DFT results

HSE predicts that an ordered Cs0.5K0.5C(010) slab (Pnma) (5.9 Å slab) has a computed minimum vertical band gap of 3.078 eV.
HSE predicts that BiYO4 (P2/c) (remark: doubtful: this method may have relaxed the cell to another structure than the given one) has a computed minimum vertical band gap of 2.561 eV.
r²SCAN gives the (11-20) surface of BaSrPBr (R3m) (6.8 Å film) a computed minimum vertical band gap of 1.015 eV.
Experimentally, bulk ZrSe2 (P-3m1) has a smallest direct gap of 1.61 eV. HSE06+D3 predicts that a 2D sheet of ZrSe2 (R-3m) (4-layer stack) has a computed minimum vertical band gap of 1.863 eV.
In the lab, Na3Bi (6-layer polytype, P63/mmc) shows a band gap of 0.07 eV (film, 4 layers, 4.5 K, scanning tunnelling spectroscopy). DFT-LDA gives the (10-11) surface of Na3Bi (P-3c1) (10.3 Å film) a computed minimum vertical band gap of 0.182 eV.
PBEsol+D3(BJ) gives a Zn4MgS4Te(11-20) slab (R3m) (5.9 Å slab) a computed minimum vertical band gap of 2.444 eV.
mBEEF gives Zn2CdSe3 (Cc) a computed minimum vertical band gap of 1.671 eV.
HSE predicts that MgNaCsO2 (C2/c) has a computed minimum vertical band gap of 4.688 eV.
mBEEF gives an Y2RbCsSe4(11-20) slab (P-6m2) (10.4 Å slab) a computed minimum vertical band gap of 2.369 eV.
GGA-PBEsol predicts that a Cu2SiS2Se(010) slab (Imm2) (11.0 Å slab) has a computed minimum vertical band gap of 0.447 eV.
r²SCAN predicts that the (010) surface of Sn3GeSi2 (Cm) (8.5 Å film, hydrogen-capped) has a computed minimum vertical band gap of 1.265 eV.
GGA-PBEsol gives CaHOF (Pmn2_1) a computed minimum vertical band gap of 5.123 eV.
When ZnSrO2 (Pnma) is measured, the band gap is 3.95 eV (nanostructure, optical absorption edge). GGA-PBEsol gives a ZnSrO2(010) slab (Pna2_1) (10.8 Å slab) a computed minimum vertical band gap of 2.036 eV.
GGA-PBEsol gives Pb4O2SBr2 (C2/m) a computed minimum vertical band gap of 1.611 eV.
r²SCAN predicts that a WBa3O6(010) slab (C2/m) (9.1 Å slab) has a computed minimum vertical band gap of 2.546 eV.
HSE predicts that a BiF2Cl(001) slab (Cmcm) (14.3 Å slab) has a computed minimum vertical band gap of 4.627 eV.